Simulation summary

Compound	Space group	Case	Theory	Remark	Result	experiment
hexagonal LaCO3F	#189	-	SevenNet-0 (machine-learned potential)	-	volume per atom 13 Å^3/atom	-
Ga2AlAsSb2	I-4m2	-	PBEsol	-	a-axis length 5.331 Å; unit-cell edge length c 9.002 Å; mass per unit volume 6.293 g/cc; average nearest-neighbor distance 2.744 Å	-
orthorhombic Sc5Cr	#65	-	PET-OMat-S (machine-learned potential)	not the ground state; without LO-TO splitting	highest-frequency Γ mode without LO–TO splitting 240 cm⁻¹	-
orthorhombic ordered PbGe0.25Sn0.75	#35	-	LDA	-	volume per atom 34 Å^3/atom	-
monoclinic RhPt5	#12	-	PBEsol	-	DOS near EF (about ±0.2 eV) 1.816 states/eV per atom; modulus of rigidity (Hill average) 85.16 GPa; polycrystalline Young's modulus (Hill) 232.7 GPa; Poisson's ratio (Voigt–Reuss–Hill average) 0.366; isotropic aggregate VP 4.470 km/s; transverse acoustic velocity vT in polycrystalline form 2.054 km/s	-
tetragonal Ta2WNi	#123	-	HSE06	-	lowest q = 0 optical phonon frequency ν_opt (minus sign if imaginary) 84.85 cm⁻¹	-
tetragonal TaRhRu2	#119	on the lattice of TaRhCu2	PBEsol	-	average nearest-neighbor distance 2.645 Å; average nearest-neighbor distance at the 12-coordinate Ru site 2.665 Å	-
hexagonal Lu4SnC2Sb	#187	-	r²SCAN+SOC	-	volume per atom 20 Å^3/atom	-
NaCl-type scandium monophosphide	-	-	LDA	-	DOS near EF (about ±0.2 eV) 0.134 states/eV per atom	-
monoclinic YSc2Rh3Ni6	#12	-	optB86b-vdW	doubtful: it includes the strain energy of another functional's geometry	ΔE_mix vs. P4/mmm ScRhNi2 and P4/mmm YRhNi2 7.038 meV per atom	-
monoclinic Sr2Pt2Si3Ge3	#5	-	AM05	-	DOS near EF (about ±0.4 eV) 0.303 states/eV per atom	-
tetragonal NiAg3	#123	-	HSE06	without LO-TO splitting	highest-frequency Γ mode without LO–TO splitting 206 cm⁻¹	-
orthorhombic ScAuTe3	#36	-	optB88-vdW	-	DOS near EF (about ±0.2 eV) 0.519 states/eV per atom	-
trigonal SrGeV2O8	#147	-	PBEsol	-	modulus of rigidity (Hill average) 30.24 GPa; polycrystalline Young's modulus (Hill) 70.17 GPa; C11 66.88 GPa; C12 -8.87 GPa; C13 34.69 GPa	-
orthorhombic ordered In0.2Al0.8N	#44	-	PBEsol0	-	calculated bandgap energy 4.1 eV	In0.2Al0.8N (alloy, P63mc): band gap 4.44 eV (film, in the basal plane, 300 K, spectroscopic ellipsometry)
Sc2ZrPdPt2	C2/c	+1% biaxial strain in the (001) plane	r²SCAN	without LO-TO splitting	highest-frequency Γ mode without LO–TO splitting 230 cm⁻¹	-